Crystal	Symmetry	Theory	Volume per atom [A^3/atom]	experiment
Li2AgSn	Fm-3m	PET-OMAD-S (machine-learned potential)	16	volume = 17.68 Å³/atom (diffraction)